{"compound": "thallium gallium selenide (TlGaSe₂)", "space_group": "#23", "system": "+2% strain applied along the [010] axis", "method": "PET-OMat-S (machine-learned potential)", "atomic volume [Å^3/atom]": 27.9, "expt.": "unstrained TlGaSe2 (I4/mcm): volume 26.01 Å³/atom (diffraction)"}
{"compound": "cadmium telluride (CdTe)", "method": "Stillinger-Weber (force field)", "atomic volume [Å^3/atom]": 34.0, "expt.": "volume 34.01 Å³/atom (diffraction)"}